Bi2Te2ClI in P3m1
functional: PBE+D3(BJ)
remark: without LO-TO splitting
ω_max(Γ): 176 cm⁻¹

Ru4Pt in P-3m1
functional: PET-OMat-S (machine-learned potential)
remark: without LO-TO splitting
ω_max(Γ): 261 cm⁻¹

Ti-Ta-Ru-Al compound TiTaRuAl in Pmmm
functional: PET-OMat-S (machine-learned potential)
remark: without LO-TO splitting
ω_max(Γ): 359 cm⁻¹

InGaSSe, sheet
functional: GGA-PBEsol
remark: without LO-TO splitting
ω_max(Γ): 300 cm⁻¹

MoP2 in C2/m
functional: SevenNet-0 (machine-learned potential)
remark: without LO-TO splitting
ω_max(Γ): 350 cm⁻¹

magnesium zinc nitride Mg3ZnN in Pm-3m
functional: PET-OMat-S (machine-learned potential)
remark: without LO-TO splitting
ω_max(Γ): 488 cm⁻¹

wurtzite cadmium(II) telluride in P63mc
functional: GGA-PBEsol
remark: without LO-TO splitting
ω_max(Γ): 144 cm⁻¹
experimental value: CdTe (F-43m): highest zone-centre phonon 141 cm⁻¹ (Raman scattering)

zincblende gallium monophosphide in F-43m
functional: r²SCAN
remark: without LO-TO splitting
ω_max(Γ): 362 cm⁻¹
experimental value: highest zone-centre phonon 365 cm⁻¹ (zincblende, quoted experimental phonon frequency)

GeSiO4 in Cmmm, +1.2% uniaxial strain along [001]
functional: MACE-MPA-0 (machine-learned potential)
remark: without LO-TO splitting
ω_max(Γ): 856 cm⁻¹

InBN2 in P-6m2
functional: optB88-vdW
remark: without LO-TO splitting
ω_max(Γ): 885 cm⁻¹

TiNbRu2 in P4/mmm, -1.5% uniaxial strain along [110]
functional: GGA-PBEsol
remark: without LO-TO splitting
ω_max(Γ): 300 cm⁻¹

cubic aluminium antimonide
functional: PBE+D3(BJ)
remark: without LO-TO splitting
ω_max(Γ): 317 cm⁻¹
experimental value: highest zone-centre phonon 319 cm⁻¹ (infrared reststrahlen reflectivity)

sodium vanadium niobium oxide Na2VNbO6 in Fm-3m
functional: GGA-PBEsol
remark: without LO-TO splitting
ω_max(Γ): 917 cm⁻¹

barium lead manganese oxide BaPbMn2O6 in P-6m2
functional: PET-OMat-S (machine-learned potential)
remark: without LO-TO splitting
ω_max(Γ): 643 cm⁻¹

tantalum tin telluride TaSnTe4, sheet
functional: r²SCAN
remark: without LO-TO splitting
ω_max(Γ): 178 cm⁻¹

NaSbO3 (sodium metaantimonate) in P4/mbm
functional: MACE-MPA-0+D3(BJ) (machine-learned potential)
remark: without LO-TO splitting
ω_max(Γ): 775 cm⁻¹

Pb2Zn2STe3 in Pm
functional: PET-OMAD-S (machine-learned potential)
remark: without LO-TO splitting
ω_max(Γ): 259 cm⁻¹

PtCoAl4 in I422
functional: EAM (force field)
remark: doubtful: it relaxed to a cell whose proportions differ from the given one's by over 8%; without LO-TO splitting
ω_max(Γ): 286 cm⁻¹

Pb2PdHgO4 in P4/mmm
functional: SevenNet-0 (machine-learned potential)
remark: without LO-TO splitting
ω_max(Γ): 561 cm⁻¹

Ti-Ru-Ir-Al compound TiRuIrAl in P4mm, under 9 GPa pressure
functional: PET-OMat-S+D3(BJ) (machine-learned potential)
remark: without LO-TO splitting
ω_max(Γ): 440 cm⁻¹

epsilon-iron monosilicide in P213, -1.6% axial strain in the [111] direction
functional: SevenNet-0 (machine-learned potential)
remark: without LO-TO splitting
ω_max(Γ): 411 cm⁻¹
experimental value: unstrained FeSi (cubic B20, P213): highest zone-centre phonon 436 cm⁻¹ (Raman scattering)

VFeP2S6 in C2
functional: rVV10
remark: without LO-TO splitting
ω_max(Γ): 541 cm⁻¹

Ta-Ru compound TaRu3 in Pm-3m
functional: SevenNet-0 (machine-learned potential)
remark: without LO-TO splitting
ω_max(Γ): 144 cm⁻¹

SnGeBi2Te5 in Cm
functional: PET-MAD-S 1.6 (machine-learned potential)
remark: without LO-TO splitting
ω_max(Γ): 140 cm⁻¹